InAuO2 in P3m1, No. 156 / GGA-PBEsol / atomic volume 16 Å³/atom
Zr2HfO6 in C2, No. 5 / TPSS / electron effective mass m* 0.64 mₑ
ZrPbSr2O6 in P4/mmm, No. 123, P = 1.5 GPa / GGA-PBEsol / cell parameter a 4.171 Å / c-axis lattice parameter 8.294 Å / density 6.555 g/cm^3 / mean nearest-neighbour (NN) spacing 2.239 Å / smallest first-neighbour distance of oxygen 2.034 Å / largest O–ligand distance in the first coordination shell 2.113 Å
Sn3NiSb in P42/mnm, No. 136 / GGA-PBE / atomic volume 24 Å³/atom
LiNbO3-type magnesium titanate / GGA-PBE / harmonic average of the effective mass of holes over crystal directions 1.847 mₑ
Fe11ZnO16 in P-4m2 / r²SCAN / magnetic moment per atom 1.9 μ_B/atom; vs observed: Zn0.25Fe2.75O4 (alloy, Fd-3m): saturation moment per atom 0.6462 μB (nanostructure, 5 K, magnetometry)
ordered Hf0.5Ti0.5N in P4/mmm, No. 123 / GGA-PBE / ΔE_f -1.7 eV per atom
FeCo3PtNi3 in Pmm2, +2.4% uniaxial strain along [010], other dimensions held / GGA-PBEsol / mean nearest-neighbour (NN) spacing 2.479 Å / smallest first-neighbour distance of cobalt 2.455 Å / largest Co–ligand distance in the first coordination shell 2.621 Å
divanadium nitride (V2N) in P42/mnm, No. 136, in the Ti2N lattice / GGA-PBEsol / DOS within ~0.2 eV of E_F 1.103 states/eV per atom
TbCrMn11 in Imm2 / GGA-PBE / atomic volume 12 Å³/atom
Pb3Sn3Si2 in P3m1, No. 156, +1% uniaxial deformation along [1-100] / PW91 (remark: doubtful: it includes the strain energy of another functional's geometry) / elastic strain energy 0.963 meV/atom
AlGaAu in F-43m, No. 216, +3% biaxial strain parallel to (001) / SevenNet-0 (machine-learned potential) / elastic strain energy 4.078 meV/atom / avg. in-plane stress (+ = tension) 1.367 GPa
BiNbO4 in Cmmm / GGA-PBE / electron effective mass m* 0.57 mₑ
ordered WSe0.25Te1.75 in Pm, No. 6 / HSE / calculated minimum direct band gap 1.164 eV
AlPtMo3Nb3 in Pmm2, No. 25, uniaxial strain ∥ [100]: -3%, transverse dimensions constant / rSCAN / DOS within ~0.2 eV of E_F 1.047 states/eV per atom
La2PbZrO6 in R-3 / PBE+U / atomic volume 17 Å³/atom